Simulation summary

According to GGA-PBEsol, Zn_Cd in wurtzite cadmium sulfide (#186) (1-in-18 replacement) has a length of lattice vector a of 4.099 angstrom, a unit-cell parameter c of 6.676 angstrom, a doped-site bond distance d_avg, averaged over the 4 nearest neighbours of 2.351 angstrom and a change in cell volume per atom of -1.332 %.

Measurements on ThPb (tetragonal, related to α-ThSi2, I41/amd) find a density of 12.51 g/cm³ (X-ray density, X-ray powder diffraction). At the r²SCAN level, ThPb (R-3m) shows a length of lattice vector a of 3.535 angstrom, a unit-cell parameter c of 16.83 angstrom, a ρ_calc of 12.02 g/cm³, a mean nearest-neighbour (NN) spacing of 3.469 angstrom and a minimum interatomic distance of 3.469 angstrom.

According to r²SCAN, TiSiC2 (P3m1) has a length of lattice vector a of 3.184 angstrom and a unit-cell parameter c of 21.34 angstrom.

In experiments on CrPO4 (Cmcm), a = 5.165, b = 7.75, c = 6.131 Å (on the paper's own axes). At the r²SCAN level, β-chromium phosphate (#63) (remark: not the ground state) shows a length of lattice vector a of 5.169 angstrom, a b lattice parameter of 7.776 angstrom and a unit-cell parameter c of 6.146 angstrom.

At the GGA-PBEsol level, Ge_Al (next to 9 Al and 3 Cu) in rhombohedral Al3Cu4 (#166) (16.7% Ge-doped) shows a length of lattice vector a of 2.692 angstrom, a unit-cell parameter c of 44.78 angstrom, a doped-site bond distance d_avg, averaged over the 12 nearest neighbours of 2.747 angstrom and a change in cell volume per atom of 1.086 %.

At the GGA-PBE level, Ti substituting for Sc (site 3 of 3) in Sc2GaN3 (P-1) (1 in 8) shows a length of lattice vector a of 3.114 angstrom, a b lattice parameter of 5.456 angstrom, a unit-cell parameter c of 8.198 angstrom, a doped-site bond distance d_avg, averaged over the 6 nearest neighbours of 2.159 angstrom and a change in cell volume per atom of -1.378 %.

At the rev-vdW-DF2 level, WMo3Te8 (Pmm2) shows a length of lattice vector a of 3.535 angstrom, a b lattice parameter of 14.07 angstrom, a unit-cell parameter c of 6.124 angstrom, a ρ_calc of 8.136 g/cm³, a mean nearest-neighbour (NN) spacing of 2.732 angstrom and a mean Te–neighbor distance (3 nearest neighbors) of 2.733 angstrom.

At the GGA-PBE level, rhombohedral ordered Sn0.25Si0.75C (#160) shows a length of lattice vector a of 3.222 angstrom, a unit-cell parameter c of 31.77 angstrom, a ρ_calc of 4.379 g/cm³, a mean nearest-neighbour (NN) spacing of 1.913 angstrom and a minimum interatomic distance of 1.850 angstrom.

Experiment gives unstrained AlH3 (α, R-3c) a = 4.449, c = 11.804 Å. According to GGA-PBE, alpha-alane (aluminum hydride) (with -1.6% equibiaxial strain applied parallel to (0001)) has a length of lattice vector a of 4.419 angstrom and a unit-cell parameter c of 11.88 angstrom.

Measurements on BaTiO3 (Pm-3m) find a = 4 Å (cubic perovskite, high-temperature paraelectric phase) and a density of 6 g/cm³ (cubic perovskite). At the r²SCAN level, cubic perovskite barium titanate shows a length of lattice vector a of 3.994 angstrom, a ρ_calc of 6.078 g/cm³, a mean nearest-neighbour (NN) spacing of 2.162 angstrom and a mean O–neighbor distance (2 nearest neighbors) of 1.997 angstrom.

Experimentally, NiO (Fm-3m) has a = 4.18 Å (NaCl type, phase in directionally solidified NiO-Gd2O3 eutectic, X-ray diffraction). At the GGA-PBEsol level, rock-salt nickel oxide (remark: doubtful) shows a length of lattice vector a of 4.110 angstrom.

At the GGA-PBE level, SnGe (Fmmm) shows a length of lattice vector a of 5.469 angstrom, a b lattice parameter of 6.108 angstrom, a unit-cell parameter c of 11.54 angstrom, a ρ_calc of 6.594 g/cm³, a mean nearest-neighbour (NN) spacing of 2.732 angstrom and a minimum interatomic distance of 2.604 angstrom.

At the GGA-PBEsol level, monoclinic MgO2Sn (#11) shows a length of lattice vector a of 4.979 angstrom, a b lattice parameter of 3.517 angstrom, a unit-cell parameter c of 7.456 angstrom, a ρ_calc of 4.571 g/cm³, a mean nearest-neighbour (NN) spacing of 2.035 angstrom and a conventional unit-cell parameter β of 103.1 °.

In the lab, Ca2N (R-3m) shows a = 3.638 Å (anti-CdCl2 type). According to GGA-PBE, rhombohedral dicalcium nitride (Ca2N) (#166) has a length of lattice vector a of 3.609 angstrom, a unit-cell parameter c of 19.25 angstrom, a ρ_calc of 2.160 g/cm³, a mean nearest-neighbour (NN) spacing of 2.432 angstrom and a minimum interatomic distance of 2.432 angstrom.

According to PBE+D3(BJ), monoclinic ordered In0.75Ga0.25Te0.25Se0.75 (#8) has a length of lattice vector a of 16.88 angstrom, a b lattice parameter of 4.028 angstrom, a unit-cell parameter c of 6.992 angstrom, a ρ_calc of 5.499 g/cm³, a mean nearest-neighbour (NN) spacing of 2.623 angstrom and a conventional unit-cell parameter β of 98.47 °.

Experimentally, CaCuP (P63/mmc) has a = 4.06, c = 7.811 Å (powder XRD). According to r²SCAN, hexagonal CaCuP (#194) has a length of lattice vector a of 4.014 angstrom and a unit-cell parameter c of 7.902 angstrom.

At the GGA-PBE level, Nb substituting for Ti in TiSiO4 (Cmmm) (1 in 4) shows a length of lattice vector a of 6.361 angstrom, a b lattice parameter of 6.390 angstrom, a unit-cell parameter c of 2.809 angstrom, a doped-site bond distance d_avg, averaged over the 6 nearest neighbours of 1.989 angstrom and a change in cell volume per atom of 1.657 %.

According to rev-vdW-DF2, C_As in hexagonal boron arsenide (BAs) (#194) (1-in-24 replacement) has a length of lattice vector a of 3.360 angstrom, a unit-cell parameter c of 7.385 angstrom, a doped-site bond distance d_avg, averaged over the 3 nearest neighbours of 1.558 angstrom and a change in cell volume per atom of -0.604 %.

At the r2SCAN+D3(BJ) level, monoclinic HfS2TaTe2 (#10) shows a length of lattice vector a of 6.277 angstrom, a b lattice parameter of 3.615 angstrom, a unit-cell parameter c of 6.559 angstrom, a ρ_calc of 7.622 g/cm³, a mean nearest-neighbour (NN) spacing of 2.594 angstrom and a conventional unit-cell parameter β of 96.53 °.

According to GGA-PBE, trigonal ordered Al2P0.5Sb0.5Bi (#156) has a length of lattice vector a of 4.331 angstrom, a unit-cell parameter c of 14.31 angstrom, a ρ_calc of 4.848 g/cm³, a mean nearest-neighbour (NN) spacing of 2.610 angstrom and a minimum interatomic distance of 2.402 angstrom.

As measured, Ag3Sn (Pmmn) has a = 4.78, b = 5.968, c = 5.184 Å (diffraction, on the paper's own axes). According to GGA-PBE, epsilon-Ag3Sn (#59) has a length of lattice vector a of 4.877 angstrom, a b lattice parameter of 6.058 angstrom and a unit-cell parameter c of 5.259 angstrom.

At the PBE+D3(BJ) level, trigonal MoNbS8W2 (#156) shows a length of lattice vector a of 3.187 angstrom and a unit-cell parameter c of 24.04 angstrom.

According to GGA-PBEsol, tetragonal NbO6Sr2Ti (#123) has a length of lattice vector a of 3.961 angstrom, a unit-cell parameter c of 7.915 angstrom, a ρ_calc of 5.508 g/cm³, a mean nearest-neighbour (NN) spacing of 2.121 angstrom and a mean Ti–neighbor distance (6 nearest neighbors) of 1.975 angstrom.

At the GGA-PBEsol level, Au_Pd in monoclinic P4PdZn (#7) (1-in-4 replacement) shows a length of lattice vector a of 5.979 angstrom, a b lattice parameter of 4.895 angstrom, a unit-cell parameter c of 7.552 angstrom, a doped-site bond distance d_avg, averaged over the 6 nearest neighbours of 2.584 angstrom and a change in cell volume per atom of 1.777 %.